Calculated properties

rSCAN gives Pb2InVO6 [P4/mmm, #123] (remark: doubtful: it includes the strain energy of another functional's geometry) an enthalpy of formation of -1.75 eV/atom. GW (G0W0@PBE) gives SiGe [P3m1, #156] (remark: doubtful: the step to a band edge, which was taken from another method's bands, may not hold here) a computed minimum direct energy gap of 0.757 eV. PBE+D3(BJ) predicts that ZrTiS4 [P-3m1, #164] has a lowest optical-branch frequency at the BZ center (negative for an imaginary mode) of 39.96 1/cm. PET-MAD-S 1.6 (machine-learned potential) gives ScZn2Te3F [P-6m2, #187] a stiffness matrix element C44 of 9.10 GPa. PBE+U gives LaCr3B4O12 [R32, #155] an average volume per atom of 10.4 Å³ per atom. SevenNet-0 (machine-learned potential) gives GaMgInO4 [R3m, #160] (remark: without LO-TO splitting) a maximum zone-center phonon frequency (no LO-TO splitting) of 613 1/cm. PBEsol predicts that MnCo3 [P6_3/mmc, #194] (remark: doubtful: the run may have ended in a false, metastable or unconverged electronic or spin state) has an average volume per atom of 10.0 Å³ per atom. PBE gives SnSiO4 [F-43m] (remark: without LO-TO splitting) a maximum zone-center phonon frequency (no LO-TO splitting) of 1045 1/cm. PBE predicts that cubic BaTiO3 has a bulk elastic modulus of 161 GPa. Measurements on it find a bulk modulus of 200 GPa (cubic perovskite). r2SCAN predicts that CdSiP2 [I-42d] has an orientationally averaged effective hole mass (harmonic average) of 0.288 mₑ. In experiments on it, the hole mass is 0.7 m_e (chalcopyrite). r2SCAN gives HfSn3O8 [P-42m] (at 6 GPa) a volume change of -3.177 %. PBE predicts that LiNbO3 [C2/m, #12] has an energy relative to the R3c phase of 39.50 meV atom⁻¹. r2SCAN predicts that Y2TaNbO8 [C2, #5] (+0.75% uniaxial deformation along [001]) has an orientationally averaged effective hole mass (harmonic average) of 1.790 mₑ. HSE06@PBE predicts that alpha-GeSe [Pnma, #62] has a computed band-gap energy of 1.11 eV. Experiment gives it a band gap of 1.2 eV (optical). SevenNet-0 (machine-learned potential) predicts that MnHI [P6_3/mmc, #194] (remark: without LO-TO splitting) has a maximum zone-center phonon frequency (no LO-TO splitting) of 2060 1/cm. PBEsol gives Sr2MnFeO6 [P4/mmm, #123] (+1.5% biaxial strain in (001), no Poisson relaxation) a largest local spin magnetic moment μ_spin of 2.843 μB and an average in-plane stress (σ_xx + σ_yy)/2 (tensile > 0) of 5.758 GPa. MACE-MPA-0 (machine-learned potential) gives CoNiB [Fmmm, #69] an enthalpy of formation of -0.26 eV/atom. PBEsol predicts that ZrTa8AlC6 [P-6m2, #187] has a crystallographic density D_x of 13.04 g/cc, a mean distance to the closest neighbouring atom of 2.283 angstrom, a lattice parameter along the a axis of 3.112 angstrom, a c-axis length of 24.86 angstrom and an average Zr-site bond length (12 nearest neighbors) of 3.136 angstrom. HSE06@PBE gives SrCdBiF [P4/nmm, #129] a computed band-gap energy of 1.10 eV. LDA gives PbZnO2 [P4mm, #99] (+2.4% uniaxial deformation along [110]) a computed band-gap energy of 1.47 eV. WC predicts that L10 NiZn (-1% uniaxial deformation along [110]) has an average DOS within approximately ±0.2 eV of the Fermi level of 0.304 states/eV per atom, an E(ε) − E(0) of 0.519 meV atom⁻¹ and a uniaxial stress (tension positive) of -1.228 GPa. SevenNet-l3i5 (machine-learned potential) gives LaTi2BiO6 [Cm, #8] an average volume per atom of 12.8 Å³ per atom. r2SCAN predicts that CsCl-type RuSi [Pm-3m, #221] (-1.5% isotropic strain within the (110) plane) (remark: without LO-TO splitting) has a maximum zone-center phonon frequency (no LO-TO splitting) of 284 1/cm. r2SCAN gives insoluble anhydrite (CaSO4) (-1.6% isotropic strain within the (001) plane) a computed minimum direct energy gap of 7.596 eV.